Calculated properties

(011̄5) LuScPdB₃C₃Bi surface (R3, No. 146) | r2SCAN | surface formation energy 1.48 J/m^2
CsTi₄Ge₂Si₂Te₄ (Cmm2, No. 35) | r2SCAN | B_0 43 GPa
CdAl₃As₃Se (R3m, No. 160), carriers: electrons | a thermal average over PBEsol's bands (fitted to HSE06's, with spin-orbit coupling) | m*_cond (electrons, HSE06 bands) 0.259 m_e
Li5Be2Si2 (P-3m1), spin-orbit: if heavy | phonons alone in r2SCAN, at 300 K | r2SCAN electron-phonon resistivity at room temperature, SOC-corrected where applicable 26.93 micro-ohm cm | electron MFP at room temperature (r²SCAN, incl. SOC correction if any) 12.2 nm
TbScGeSiH₂ (Amm2, No. 38) | r2SCAN | shear modulus 55 GPa | Young modulus 138 GPa
(201̄) Sr₂Mg₂Sb₃ surface (C2/m, No. 12) | r2SCAN+rVV10 | surface formation energy 0.70 J/m^2
CaMgAlCN (P3m1, No. 156) | r2SCAN | mass per unit volume 3.00 g/cm^3 | energy above the lowest-energy combination of other phases 134 meV/atom | cohesive energy (E_coh) 4.60 eV/atom
HfZrAu4 (P4/mmm), no spin | r2SCAN | B_0 164 GPa
NiGaO₃ (P1̄, No. 2) | r2SCAN+U | E_f -1.50 eV/atom
MnAlAsSe (Pmm2, No. 25), temperature: 300 | r2SCAN (remark: without scattering by spins) | LTC in the direction of easiest heat flow at room temperature from the phonon Boltzmann equation at the r2SCAN level 11.49 W m-1 K-1 | lattice contribution to the thermal conductivity at room temperature (directional average, single isotope per element, r2SCAN + BTE) 8.43 W m-1 K-1 | aa component of the lattice thermal conductivity tensor at room temperature (BTE with r2SCAN force constants) 11.49 W m-1 K-1 | b-axis κ_l at room temperature obtained by solving the BTE with the r²SCAN functional 4.87 W m-1 K-1 | c-axis phonon thermal conductivity κ_ph at room temperature (Boltzmann transport equation, r²SCAN meta-GGA) 8.72 W m-1 K-1
GeSb₁₂O₂₀ (I23, No. 197) | HSE06 | V/N 15.0 Å³/atom
orthorhombic indium monosulfide | r2SCAN with independent particles and HSE06's gap, at long wavelengths | independent-particle birefringence Δn in the long-wavelength limit 0.299 | static refractive index in the independent-particle approximation 2.89
FeRh₃Be₁₆Al₄ (P4̄3m, No. 215) | r2SCAN | r2SCAN square-wire resistivity ρ (w = 8 nm, T = 300 K) 58.5 micro-ohm cm
HgSn₂Se₃ (R3m, No. 160) | HSEsol | theoretical E_g (direct) 0.52 eV | mass per unit volume 6.79 g/cm^3 | energy above the lowest-energy combination of other phases 55 meV/atom
ordered U₂W₀.₅Mo₀.₅ (P6/mmm, No. 191) | LDA | E_f 0.06 eV/atom
Cu₉Al₃Ge (P4̄3m, No. 215) | PBEsol | V/N 12.4 Å³/atom
tricalcium tungstate (Ca₃WO₆) (R3̄, No. 148), (112̄0) surface | r2SCAN+U | surface formation energy 1.03 J/m^2
ScSbO4 (Cmmm), (100) surface | r2SCAN | surface formation energy 0.78 J/m^2
Be₂PCl (Cc, No. 9) | r2SCAN | mass per unit volume 1.92 g/cm^3 | cohesive energy (E_coh) 3.76 eV/atom
kagome iron monostannide (P6/mmm, No. 191) | r2SCAN | V/N 18.4 Å³/atom [measured: volume 18.15 Å³/atom (diffraction)]
Sn₄Sb (R3̄m, No. 166) | phonons alone in r2SCAN, at 300 K | mean free path of conduction electrons at room temperature with the r2SCAN meta-GGA 6.9 nm
GdIr3O6 (C2/m), (001) surface | r2SCAN (remark: may be polar) | surface formation energy 1.72 J/m^2
CuBe₂AlSe₄ (I4̄, No. 82), temperature: 300 | Boltzmann equation in PET-MAD, on a structure that the potential relaxed and DFT didn't | coherence (tunnelling) conductivity normalised to total κ_L at room temperature (BTE, MLIP force constants) 0.79 % | proportion of heat-carrying phonon scattering due to 4-phonon interactions at room temperature (Peierls-Boltzmann equation, machine-learning force field) 9.2 % | MLIP-BTE mean free path Λ_50 at 50% thermal conductivity accumulation at room temperature 221.8 nm | κ_lat (a axis, 300 K, MLIP-BTE) 12.96 W m-1 K-1 | lattice thermal conductivity along the b axis at room temperature from the Boltzmann transport equation with a machine-learning potential 12.96 W m-1 K-1 | lattice thermal conductivity κ_L in the c direction at room temperature from the phonon BTE with a machine learning interatomic potential 11.63 W m-1 K-1
NiMnPt2O6 (Cmmm) | r2SCAN+U | B_0 209 GPa
ZnSnO₂ (P4₂/m, No. 84) | r2SCAN+rVV10 | mass per unit volume 6.05 g/cm^3 | energy above the lowest-energy combination of other phases 192 meV/atom | cohesive energy (E_coh) 4.08 eV/atom
ordered ZnSe₀.₅S₀.₅ (R3m, No. 160) | r2SCAN+rVV10 | E_f -0.89 eV/atom
palladium silicide (Pd₂Si) (I4/mmm, No. 139) | r2SCAN | shear modulus 45 GPa | Young modulus 124 GPa
orthorhombic epsilon-gallium(III) oxide | r2SCAN | E_f -2.07 eV/atom [measured: Ga2O3 (C2/m): formation enthalpy -1080 kJ/mol (298 K)]
KNaNi2O4 (P1) | r2SCAN+U | E_f -1.25 eV/atom
La3Co2NbO9 (P21/c) | r2SCAN+U | magnetic moment per atom 0.00 μ_B/atom
NiSi(BO3)2 (R-3), temperature: 300, mass of: Ni, mass: 24.3 | Boltzmann equation in r2SCAN+U, with Ni's mass set to 24.3 (remark: without scattering by spins) | b-axis lattice thermal conductivity κ_l at room temperature from Boltzmann transport theory in r2SCAN+U, with one element assigned a different mass 35.51 W m-1 K-1 | phonon thermal conductivity in the c direction at room temperature from the BTE with r2SCAN+U force constants and an artificial mass for one element 21.52 W m-1 K-1
K2SnSi3O9·H2O (P21/c), (001) surface | r2SCAN | surface formation energy 0.72 J/m^2